We ran PET-MAD-S 1.6 (machine-learned potential) on NbZn [P4/mmm, no. 123] (remark: without LO-TO splitting) and found that its highest zone-center phonon is 243 cm-1.
When TiSi [P4/nmm] is calculated with GGA-PBEsol (remark: without LO-TO splitting), the highest zone-center phonon is 284 cm-1.
When cubic SrTiO3 (P = 16 GPa) is calculated with rigid-ion Morse (force field) (remark: without LO-TO splitting), the highest zone-center phonon is 780 cm-1. Measurements on SrTiO3 (cubic perovskite, Pm-3m) at ambient pressure find a highest zone-centre phonon of 546 cm⁻¹ (earlier experimental reports).
When Fe2Co3Ni3 [P-4m2] is calculated with EAM (force field) (remark: without LO-TO splitting), the highest zone-center phonon is 310 cm-1.